DyCu(TeO3)2Cl (P21/c): theory against experiment

Volume: calculated: r2SCAN+U 16.54 Å³/atom; r²SCAN 16.48 Å³/atom | lab: 16.48 Å³/atom (293 K, diffraction)